{"compound": "Ta2CrIr", "space_group": "P4/mmm", "system": "at 8 GPa", "method": "DFT-PBEsol", "remark": "without LO-TO splitting", "ω_max(Γ) [1/cm]": 284}
{"compound": "rhombohedral LiGeP", "space_group": "R3m, No. 160", "method": "DFT-PBEsol", "minimum optical phonon frequency ω_min at the Γ point (imaginary modes negative) [1/cm]": -120.0}
{"compound": "tetragonal In₄C₂SSe", "space_group": "I-4, No. 82", "method": "mBJ", "theoretical bandgap energy [eV]": 1.25}
{"compound": "monoclinic Lu₂BiAsO₈", "space_group": "C2, No. 5", "system": "on the lattice of Lu2BiSbO8", "method": "DFT (r2SCAN)", "minimum optical phonon frequency ω_min at the Γ point (imaginary modes negative) [1/cm]": 91.51, "average electronic part of the relative permittivity": 4.625, "long-wavelength refractive index n_∞ averaged over polarisation directions": 2.151}
{"compound": "trigonal HfMoSi₂C₄", "space_group": "P3m1, No. 156", "method": "PET-OMat-S (machine-learned potential)", "remark": "without LO-TO splitting", "ω_max(Γ) [1/cm]": 754}
{"compound": "CuIn4AlTe8", "space_group": "P-42m", "method": "mBEEF", "remark": "doubtful: it includes the strain energy of another functional's geometry", "E_form [eV atom⁻¹]": -0.42}
{"compound": "tetragonal AuInSn₂", "space_group": "P4/mmm, No. 123", "method": "DFT (r2SCAN)", "remark": "without LO-TO splitting", "ω_max(Γ) [1/cm]": 102}
{"compound": "hexagonal TaNbN₂", "space_group": "P-6, No. 174", "method": "DFT-PBEsol", "remark": "without LO-TO splitting", "ω_max(Γ) [1/cm]": 705}
{"compound": "MgGeSe3", "space_group": "R-3", "method": "DFT-PBEsol", "minimum optical phonon frequency ω_min at the Γ point (imaginary modes negative) [1/cm]": 69.51}
{"compound": "orthorhombic InAlPSb", "space_group": "P222₁, No. 17", "method": "HSEsol", "longitudinal acoustic velocity (polycrystalline average) [km/s]": 4.911, "transverse wave speed c_T in a polycrystalline solid [km/s]": 2.709, "θ_D^el [K]": 301.3}
{"compound": "FeCo2AlC", "space_group": "P4/mmm", "system": "+2% biaxial strain in the (100) plane", "method": "DFT (r2SCAN)", "minimum optical phonon frequency ω_min at the Γ point (imaginary modes negative) [1/cm]": 83.49}
{"compound": "rhombohedral MgZnSSe", "space_group": "R3m, No. 160", "method": "DFT (r2SCAN)", "remark": "without LO-TO splitting", "ω_max(Γ) [1/cm]": 387}
{"compound": "B4PBiSb2", "space_group": "R3m", "method": "DFT (r2SCAN)", "remark": "doubtful", "effective mass of electrons [m₀]": 0.24}
{"compound": "tetragonal Hf₂Pt₂AlSb", "space_group": "I-42d, No. 122", "method": "mTASK", "theoretical direct gap E_g,dir [eV]": 1.426}
{"compound": "monoclinic Al₈P₅Sb₃", "space_group": "Pm, No. 6", "method": "DFT (r2SCAN)", "remark": "without LO-TO splitting", "ω_max(Γ) [1/cm]": 447}
{"compound": "orthorhombic AgNCO", "space_group": "Cmcm, No. 63", "system": "-0.8% biaxial strain in the (010) plane", "method": "r²SCAN+D3(BJ)", "cell length a [angstrom]": 3.663, "length of lattice vector b [angstrom]": 10.99, "c lattice constant [angstrom]": 5.779, "ρ [g cm⁻³]": 4.280, "nearest-neighbor distance averaged over all atoms [angstrom]": 1.433, "shortest N–neighbor distance in the first coordination shell [angstrom]": 1.175, "experiment": "AgNCO (Cmcm): a = 3.88, b = 10.752, c = 5.804 Å (crystal structure redetermination, on the paper's own axes); unstrained AgNCO (orthorhombic, Cmcm): density = 4.107 g/cm³ (single crystal, X-ray density, X-ray diffraction)"}
{"compound": "rhombohedral LuIrF₆", "space_group": "R-3, No. 148", "method": "DFT-PBEsol", "remark": "doubtful", "effective mass of electrons [m₀]": 1.34}
{"compound": "monoclinic WGeSi", "space_group": "C2/m, No. 12", "method": "SCAN", "density of states within about 0.2 eV of the Fermi energy [states/eV per atom]": 0.104}
{"compound": "CuAu-ordered copper aluminum diselenide", "system": "+1.6% uniaxial strain along [110]", "method": "vdW-DF-cx", "theoretical direct gap E_g,dir [eV]": 1.037, "experiment": "unstrained CuAlSe2 (chalcopyrite, I-42d): band gap = 2.7 eV (direct)"}
{"compound": "orthorhombic Au₂HgSiS₂Se₂", "space_group": "Fmm2, No. 42", "system": "on the lattice of Ag2HgSiS2Se2", "method": "DFT-PBEsol", "remark": "without LO-TO splitting", "ω_max(Γ) [1/cm]": 439}
{"compound": "trigonal Sc₂HfIr₂", "space_group": "P-3m1, No. 164", "system": "+0.75% uniaxial strain along [11-20]", "method": "DFT (r2SCAN)", "density of states within about 0.2 eV of the Fermi energy [states/eV per atom]": 0.555, "energy difference ΔE with respect to the unstrained lattice [meV/atom]": 0.501, "uniaxial tensile stress (negative in compression) [GPa]": 1.073}
{"compound": "antiperovskite Mn3PtN", "space_group": "Pm-3m", "method": "BEEF-vdW", "remark": "not the ground state", "density of states within about 0.2 eV of the Fermi energy [states/eV per atom]": 0.829, "spin polarisation near the Fermi level [%]": 13.54, "largest single-site spin moment (m_max) [μ_B]": 3.238}
{"compound": "tetragonal GaAl₂N₃", "space_group": "I-4m2, No. 119", "system": "+2.4% uniaxial strain along [100], other dimensions held", "method": "B3LYP", "theoretical bandgap energy [eV]": 4.80, "experiment": "GaAl2N3 (alloy, P63mc): band gap = 4.87 eV (film, optical transmittance and reflectance)"}
{"compound": "cubic Cu₃AsSe₄", "space_group": "P-43m, No. 215", "system": "at 1.5 GPa", "method": "DFT (r2SCAN)", "minimum optical phonon frequency ω_min at the Γ point (imaginary modes negative) [1/cm]": 59.97}
{"compound": "monoclinic CdMg₂SO₂", "space_group": "Cm, No. 8", "method": "hybrid DFT (HSE06)", "theoretical bandgap energy [eV]": 1.65}
{"compound": "Ba2SrSc", "space_group": "F-43m", "method": "hybrid DFT (HSE06)", "E_form [eV atom⁻¹]": 0.33}
{"compound": "trigonal Nb₄Ti₃Mo₂", "space_group": "P-3m1, No. 164", "method": "PET-OMAD-S (machine-learned potential)", "second-order elastic constant C44 [GPa]": 35.44, "ν (Hill average)": 0.401, "longitudinal acoustic velocity (polycrystalline average) [km/s]": 4.927, "transverse wave speed c_T in a polycrystalline solid [km/s]": 2.002, "θ_D^el [K]": 265.4}
{"compound": "tetragonal In₂SbBi", "space_group": "I-42d, No. 122", "method": "PET-MAD-S 1.6+D3(BJ) (machine-learned potential)", "atomic volume [Å³/atom]": 36.0}
{"compound": "MnCo2Al", "space_group": "Fm-3m", "system": "+1.6% biaxial strain in the (001) plane, other dimensions held", "method": "r²SCAN+rVV10", "magnetization M [μ_B/atom]": 1.05, "experiment": "unstrained MnCo2Al (Fm-3m): saturation moment per atom = 1.002 μB (polycrystal, 4.2 K, magnetisation at 70 kOe)"}
{"compound": "GaAlP2", "space_group": "P-4m2", "system": "at 1.5 GPa", "method": "PET-MAD-S 1.6 (machine-learned potential)", "atomic volume [Å³/atom]": 20.0}
{"compound": "MnPd5P", "space_group": "P4/mmm", "method": "PET-OMat-S (machine-learned potential)", "bulk elastic modulus [GPa]": 150}
{"compound": "TaRuFe4", "space_group": "F-43m", "method": "TM", "magnetization M [μ_B/atom]": 1.20}